First-principles data

Calculations on BaFeRhP2 in I-4m2 (+0.5% uniaxial strain along [001]) with PET-OMat-S (machine-learned potential) (remark: without LO-TO splitting) yield a highest optical phonon frequency at Γ of 384 cm^-1. With PET-OMAD-S (machine-learned potential), we obtain for WAlO4 in Cmmm (remark: without LO-TO splitting) a highest optical phonon frequency at Γ of 865 cm^-1. Calculations on As2K3Na2Rb in P3m1 (uniaxial [11-20] strain of -1%) with r²SCAN (remark: without LO-TO splitting) yield a highest optical phonon frequency at Γ of 166 cm^-1. Calculations on Hf2S in P63/mmc with HSE12 (remark: without LO-TO splitting) yield a highest optical phonon frequency at Γ of 330 cm^-1. Calculations on CuLaSb2 in P4/nmm with HSE06 (remark: without LO-TO splitting) yield a highest optical phonon frequency at Γ of 170 cm^-1. With r²SCAN, we obtain for CuLiNaPS4 in I-4 (biaxial ε_∥ = -1.6%, (001) plane) (remark: without LO-TO splitting) a highest optical phonon frequency at Γ of 523 cm^-1. With PBEsol, we obtain for Cd5SSe3Te in Imm2 (remark: without LO-TO splitting) a highest optical phonon frequency at Γ of 251 cm^-1. With LDA, we obtain for Be2Zn in Fd-3m (remark: without LO-TO splitting) a highest optical phonon frequency at Γ of 799 cm^-1. Calculations on SnSc2Se4 in R-3m with r2SCAN+rVV10 (remark: without LO-TO splitting) yield a highest optical phonon frequency at Γ of 280 cm^-1. Calculations on LaY2F3At6 in Cm with PET-MAD-S 1.6+D3(BJ) (machine-learned potential) (remark: without LO-TO splitting) yield a highest optical phonon frequency at Γ of 265 cm^-1. Calculations on Cd3Se4TeZn2 in Cm (at p = 6 GPa) with PBEsol (remark: without LO-TO splitting) yield a highest optical phonon frequency at Γ of 255 cm^-1. With PBEsol, we obtain for CsIrTe2 in R-3m (remark: without LO-TO splitting) a highest optical phonon frequency at Γ of 177 cm^-1. With r²SCAN, we obtain for NbV3Ni2 in Fmm2 (on the lattice of Ta3NbNi2) (remark: without LO-TO splitting) a highest optical phonon frequency at Γ of 309 cm^-1. Calculations on AgCCo3 in Pm-3m with MACE-MPA-0 (machine-learned potential) (remark: without LO-TO splitting) yield a highest optical phonon frequency at Γ of 495 cm^-1. With r²SCAN, we obtain for BiCuO4 in Cmmm (biaxial ε_∥ = +0.5%, (001) plane) (remark: without LO-TO splitting) a highest optical phonon frequency at Γ of 597 cm^-1. Calculations on CdPbSn2Te4 in P2/m (at the lattice parameters of MgPbSn2Te4) with PET-OMAD-S (machine-learned potential) (remark: without LO-TO splitting) yield a highest optical phonon frequency at Γ of 119 cm^-1. With PET-OMAD-S+D3(BJ) (machine-learned potential), we obtain for LiMgO4V in Cmcm (at p = 10 GPa) (remark: without LO-TO splitting) a highest optical phonon frequency at Γ of 947 cm^-1. With PBEsol, we obtain for O4SnZr in I-4m2 (biaxial ε_∥ = +1.6%, (001) plane) (remark: without LO-TO splitting) a highest optical phonon frequency at Γ of 656 cm^-1. Calculations on Br2ClRb3 in P-3m1 with vdW-DF3-opt2 (remark: without LO-TO splitting) yield a highest optical phonon frequency at Γ of 140 cm^-1. With PET-MAD-S 1.6+D3(BJ) (machine-learned potential), we obtain for Mg2SeTe in P4/mmm (remark: without LO-TO splitting) a highest optical phonon frequency at Γ of 250 cm^-1. With PBEsol, we obtain for Al6As3GaP4 in R3m (biaxial ε_∥ = +1%, (11-20) plane) (remark: without LO-TO splitting) a highest optical phonon frequency at Γ of 452 cm^-1. Calculations on In3Sb2 in P-3m1 with LDA (remark: without LO-TO splitting) yield a highest optical phonon frequency at Γ of 133 cm^-1. With PBEsol, we obtain for AlCl6Cs2Li in Fm-3m (remark: without LO-TO splitting) a highest optical phonon frequency at Γ of 336 cm^-1. With r²SCAN, we obtain for MgNb2O6 in Amm2 (remark: without LO-TO splitting) a highest optical phonon frequency at Γ of 981 cm^-1. Experiment gives MgNb2O6 (Pbcn) a highest zone-centre phonon of 906.8 cm⁻¹ (powder, doped, Raman).